DFT results

Formula, Symmetry, Case, Functional, Result, experiment
Bi2O3, No. 145, -, DD-r2SCANH with spin-orbit coupling, excess of the smallest direct bandgap over the fundamental bandgap at the DD-r2SCANH level 0.03 eV, -
Bi2MnHfS6, P21/c, -, r2SCAN+rVV10, ΔEf -0.97 eV per atom, -
BaPtS3, No. 62, -, r2SCAN meta-GGA, crystallographic density Dx 6.29 g/cm³; E_compound − E_competing phases 39 meV/atom; E_coh 4.52 eV per atom, -
Sc2NbO5, No. 1, -, r2SCAN meta-GGA, crystallographic density Dx 4.66 g/cm³; E_compound − E_competing phases 89 meV/atom; E_coh 6.98 eV per atom, -
BaGdO, P21/m, -, r2SCAN meta-GGA, ΔEf -2.02 eV per atom, -
Na2AgGaBi2, P3m1, -, r2SCAN+rVV10, V/N 25.4 Å³/atom, -
GeV2O7, No. 62, -, r2SCAN+rVV10, V/N 9.8 Å³/atom, -
Zr4CoPd4Sn4, No. 215, -, r2SCAN meta-GGA, V/N 20.1 Å³/atom, -
NaMgSb, No. 216, -, HSE06 hybrid DFT, calculated minimum direct energy gap 1.78 eV, -
MoAgSi2, No. 4, -, r2SCAN meta-GGA, net spin moment 0.00 μB per atom, -
SrZnO, No. 129, -, r2SCAN meta-GGA, ΔEf -1.95 eV per atom, -
Mn5As2Te2, No. 115, -, HSE06 hybrid DFT, calculated bandgap 1.34 eV, -
Ti3GaO, Cmcm, -, "PBEsol+DMFT at 600 K with a fixed double counting, paramagnetic", DMFT-calculated electronic gap of the paramagnet 0.0 eV; DMFT mass renormalization 1.24; γ_DMFT per f.u. 10.8 mJ/(mol K²); instantaneous local moment from dynamical mean-field theory 1.61 Bohr magnetons; DMFT persistent local moment 0.17 Bohr magnetons, "band gap 0 eV (metallic, no gap)"
Ti2SeS2, C2/m, -, r2SCAN+rVV10, crystallographic density Dx 4.37 g/cm³; E_compound − E_competing phases -6 meV/atom; E_coh 5.32 eV per atom; DOS at EF 0.35 per eV per atom, -
YFe2Ge2, I4/mmm, (103) surface, r2SCAN meta-GGA, WF 4.05 eV, -
MgReO3, No. 161, -, r2SCAN meta-GGA, ΔEf -2.06 eV per atom, -